Within HSE06 hybrid DFT, Zn3CdS4 in Pm is found to have a computed band gap of 2.89 eV. Experimentally, Cd0.25Zn0.75S (alloy, P63mc) has a band gap of 3.2 eV (film, optical absorption).